Simulation summary

SrAlGeH [P3m1, trigonal] by DFT-PBEsol -> bulk modulus B 53 GPa
TiSiC2 [P-4m2, tetragonal] by DFT-PBEsol -> bulk modulus B 190 GPa
Hf2TiC3 [Immm] by PET-OMAD-S (machine-learned potential) -> bulk modulus B 230 GPa
Ba2SrHg3 [P-3m1, trigonal] by PET-OMAD-S (machine-learned potential) -> bulk modulus B 28 GPa
zinc-blende ZnS [F-43m] by DFT-PBEsol -> bulk modulus B 79 GPa; vs lab value: bulk modulus = 77.1 GPa (sphalerite, 298 K, adiabatic, from single-crystal constants)
strontium disilicide [P-3m1, trigonal] by PET-OMat-S (machine-learned potential) -> bulk modulus B 54 GPa; vs lab value: SrSi2 (SrSi2 type, P4332): bulk modulus = 50.3 GPa
rock-salt tantalum carbide by DFT-PBEsol -> bulk modulus B 347 GPa; vs lab value: bulk modulus = 330 GPa (298 K, isothermal)
Ru2RhNi [P3m1] by DFT-PBEsol -> bulk modulus B 295 GPa
B1 magnesium oxide, [001], [110] shear strain component = +6.75% by DFT-PBEsol -> bulk modulus B 158 GPa; vs lab value: unstrained MgO (NaCl-type cubic, Fm-3m): bulk modulus = 160 GPa (powder, 300 K, synchrotron XRD in diamond-anvil cell)
zinc-blende ZnSe [F-43m], at 1 GPa by DFT-PBE -> bulk modulus B 61 GPa; vs lab value: ZnSe (F-43m) at ambient pressure: bulk modulus = 59.5 GPa
rock-salt ScAs [Fm-3m] by DFT-PBEsol -> bulk modulus B 93 GPa
Mo2CSi [P-6m2, hexagonal] by SevenNet-l3i5 (machine-learned potential) -> bulk modulus B 194 GPa
zinc-blende beryllium sulfide [F-43m, cubic], P = 9 GPa by DFT-PBEsol -> bulk modulus B 130 GPa; vs lab value: BeS (F-43m) at ambient pressure: bulk modulus = 105 GPa
AlRu [P6_3/mmc, hexagonal] by DFT (r2SCAN) -> bulk modulus B 208 GPa; vs lab value: AlRu (Pm-3m): bulk modulus = 208 GPa
indium nitride [Cmc2_1, orthorhombic] by DFT-PBEsol -> bulk modulus B 135 GPa; vs lab value: InN (wurtzite, P63mc): bulk modulus = 125 GPa (X-ray diffraction)
YRu2Ge2 [I4/mmm, tetragonal] by PET-OMAD-S (machine-learned potential) -> bulk modulus B 136 GPa
NiRuCu2 [I4/mmm, tetragonal] by MACE-MPA-0 (machine-learned potential) -> bulk modulus B 185 GPa
lead telluride [P-6m2, hexagonal] by DFT-PBEsol -> bulk modulus B 39 GPa; vs lab value: PbTe (6-coordinated, Fm-3m): bulk modulus = 38.9 GPa
GaBP2 [P3m1], +1% biaxial strain in the (0001) plane by DFT-PBEsol -> bulk modulus B 105 GPa
Sc4CuAu3 [Im-3m, cubic] by PET-MAD-S 1.6 (machine-learned potential) -> bulk modulus B 99 GPa
zinc-blende cadmium sulfide [F-43m, cubic] by DFT-PBEsol -> bulk modulus B 62 GPa; vs lab value: CdS (wurtzite, P63mc): bulk modulus = 62.7 GPa
A15 Nb3Si [Pm-3n, cubic] by DFT-PBEsol -> bulk modulus B 197 GPa
NbMo3 [Cmmm, orthorhombic] by DFT-PBEsol -> bulk modulus B 256 GPa
bcc molybdenum by DFT-PBE -> bulk modulus B 260 GPa; vs lab value: bulk modulus = 261.2 GPa (bcc, polycrystal, 293 K)
LiAu2Al [Fm-3m, cubic] by PET-OMAD-S (machine-learned potential) -> bulk modulus B 103 GPa
NaCl-type hafnium carbide by PET-MAD-S 1.6 (machine-learned potential) -> bulk modulus B 220 GPa; vs lab value: bulk modulus = 241 GPa (298 K)
ordered Cd0.5Zn0.5Se [P-4m2, tetragonal] by PET-OMAD-S (machine-learned potential) -> bulk modulus B 56 GPa
ordered NaI0.75Cl0.25 [Pm-3m, cubic] by DFT-PBEsol -> bulk modulus B 18 GPa
ordered Cd0.5Zn0.5S [P-4m2, tetragonal], +2.4% (001) biaxial strain by DFT-PBEsol -> bulk modulus B 65 GPa
cubic niobium carbide, P = 6 GPa by DFT-PBEsol -> bulk modulus B 347 GPa; vs lab value: NbC (Fm-3m) at ambient pressure: bulk modulus = 320 GPa (298 K, isothermal)
potassium lanthanum sulfide [R-3m, rhombohedral] by PET-OMAD-S (machine-learned potential) -> bulk modulus B 37 GPa
ilmenite cadmium titanate [R-3, rhombohedral] by DFT-PBEsol -> bulk modulus B 167 GPa; vs lab value: CdTiO3 (phase not stated): bulk modulus = 214 GPa